DFT results

Crystal; Symmetry; Case; Theory; Remark; Result; experiment
GeSi5(100) slab; Imm2, #44; hydrogen-terminated film, 7.8 Å thick; HSE06@PBE; -; ionisation energy 5.1 eV; -
ilmenite-type ZnSnO3; R-3; Bi substituting for Sn, 1 in 8; DFT (LDA); doubtful: it includes the strain energy of another functional's geometry; substitution energy 3.1 eV; -
SnCu; -; film with its surfaces parallel to the (10-10) planes, thickness ≈ 11 Å; r2SCAN+rVV10; doubtful; electronic density of states near the Fermi level (within about 0.2 eV) 0.447 states/eV per atom; -
CuPt-ordered Ga2PAs; -; -; HSE06@PBE; -; theoretical band gap 1.5 eV; Ga2PAs (alloy, F-43m): band gap = 2.0 eV (300 K)
tetragonal KHF2(100) slab; -; slab thickness = 10.9 Å; DFT (LDA); -; electron affinity (EA) 1.6 eV; -
HfTiMo2Si4; C2/m, #12; neutral titanium antisite on the molybdenum site, 32-atom simulation cell; r2SCAN+D3(BJ)-ATM; -; electronic density of states near the Fermi level (within about 0.4 eV) 0.380 states/eV per atom; -
AgAl3; P4/mmm, #123; neutral carbon interstitial, (001) biaxial strain ε = -1%, 32-atom cell, Ag-rich limit; TPSS; doubtful: it includes the strain energy of another functional's geometry; E_form 1.2 eV; -
Sr3Zr2Nb2O12; R-3m, #166; -; DFT (LDA); doubtful: it includes the strain energy of another functional's geometry; enthalpy of formation -3.5 eV atom⁻¹; -
orthorhombic As; -; -; PBE+D3(BJ); -; electronic density of states near the Fermi level (within about 0.2 eV) 0.083 states/eV per atom; -
β-Ga2O3; -; -; revPBE; -; theoretical Eg^dir 2.399 eV; smallest direct gap = 4.9 eV (β, ARPES)
LaNi2Ge2; I4/mmm; (100) surface, 6.2 Å film; DFT-PBEsol; -; work function 3.9 eV; -
Pb4SSe3; Pmmm, #47; neutral selenium antisite on the lead site (site 3 of 3), 32 atoms per supercell, pure elements as reference; PET-OMat-S (machine-learned potential); -; E_form 2.5 eV; -